DFT results

1. cubic perovskite lead metastannate: WC computed min. direct gap 2.110 eV [observed: PbSnO3 (Fd-3m): band gap 2.8 eV (powder, UV-vis diffuse reflectance)]
2. Li4SiGeO6 (Cm), +2.4% uniaxial strain along [001], other dimensions held: HSE06@PBE computed min. direct gap 6.274 eV
3. ordered W$_{0.5}$Mo$_{0.5}$O$_3$ (Amm2): GW (G0W0@PBE) computed min. direct gap 2.592 eV
4. CdZn$_3$S$_3$Se (R3m), under uniaxial strain of -1% in the [0001] direction: HSE06@PBE computed min. direct gap 2.539 eV
5. Cd$_5$HgS$_3$Se$_3$ (Cm), +1% equibiaxial strain in (001): GGA-PBE computed min. direct gap 0.413 eV
6. Ca2TiSnO6 (P4/mmm): GGA-PBEsol computed min. direct gap 2.424 eV
7. PbPtSe4, sheet, on the lattice of SnPtSe4: HSE06 hybrid DFT computed min. direct gap 0.862 eV
8. perovskite LaTiNO$_2$ (Imma): GGA-PBEsol computed min. direct gap 0.984 eV
9. K$_2$TaNbO$_6$ (P4/mmm), under +1.5% shear between [110] and [001]: GGA-PBEsol computed min. direct gap 1.970 eV
10. PbHgSe2 (P-4m2): GGA-PBEsol (remark: doubtful: the gap is so narrow that the bands may be crossed or inverted) computed min. direct gap 0.704 eV
11. ZrSSe (R3m): r2SCAN+rVV10 computed min. direct gap 1.156 eV
12. Sn$_2$GeSiO$_8$ (Pm), +1.5% equibiaxial strain in (001): revTPSS computed min. direct gap 1.528 eV
13. ordered Ge$_{0.5}$Si$_{0.5}$O$_2$ (C2), -0.75% equibiaxial strain in (001): GGA-PBE computed min. direct gap 4.096 eV
14. pyrochlore La2Ti2O7 (Fd-3m), +3% biaxial strain in the (110) plane: HSEsol computed min. direct gap 4.161 eV [observed: unstrained La2Ti2O7 (P21): optical gap 4.0 eV]
15. Ba$_2$SrO$_3$ (P$\bar{3}$m1), external pressure of 1 GPa: HSE06@PBE computed min. direct gap 3.944 eV
16. ordered MoSe$_{1.5}$Te$_{0.5}$ (P3m1), under uniaxial strain of +0.5% in the [11$\bar{2}$0] direction: DFT-LDA computed min. direct gap 1.092 eV [observed: MoSe1.5Te0.5 (alloy, P63/mmc): optical gap 1.42 eV (1 layer, photoluminescence peak)]